Compound; Space group; Case; Theory; Remark; Atomic volume [Å³/atom]; experiment
Ga2Se2Te; #109; -; DFT (PBEsol); -; 28; volume = 28.26 Å³/atom (diffraction)
Pt3Ni5Ge3Si5; Cm; at 6 GPa; DFT (PBEsol); -; 13; -
Ru3CoCu6Al2; Cm; -; DFT (r2SCAN); -; 12; -
Mg4Pt2PdAg intermetallic; #166; -; hybrid DFT (HSE06); -; 16; -
Se2Te; #5; -; HSE06+D3; doubtful: it relaxed to a cell whose proportions differ from the given one's by over 8%; 31; -
W2Ru5Ir intermetallic; #38; -; r2SCAN+rVV10; -; 14; -
VSe (vanadium(II) selenide); #63; uniaxial strain ∥ [010]: +3%; DFT (PBEsol); -; 17; unstrained VSe (P63/mmc): volume = 16.59 Å³/atom (diffraction)
Pd8Al intermetallic; #139; at a pressure of 1.5 GPa; DFT (PBEsol); -; 14; -
FeI4 (iron iodide); #121; -; HSE06+D3(BJ); doubtful: it relaxed to a cell whose proportions differ from the given one's by over 8%; 36; -
FeGe2 (iron digermanide); #140; uniaxial strain ∥ [100]: +1%; MACE-MPA-0 (machine-learned potential); -; 15; -
Mo2WCo5Ni4; Pmm2; -; DFT (PBEsol); -; 11; -
Pb2AlNbO6; Fm-3m; -; DFT (r2SCAN); -; 12; -